Calculations on Ruddlesden-Popper Sr2SnO4 in I4/mmm (at 6 GPa) with PET-MAD-S 1.6 (machine-learned potential) yield a cell volume per atom of 14.2 A^3/atom.
Calculations on Ga3PBi2 in P4/mmm with HSE yield a cell volume per atom of 22.5 A^3/atom.
With MS2, we obtain for CsPbI3 in Cmcm (+1.6% isotropic strain within the (001) plane) a cell volume per atom of 47.4 A^3/atom. Measurements on unstrained CsPbI3 (Pnma) find a volume of 47.46 Å³/atom (295 K, diffraction).
With GGA-PBEsol, we obtain for CsTlTaCl6 in P3m1 (+1.5% biaxial strain in the (0001) plane) a cell volume per atom of 28.8 A^3/atom.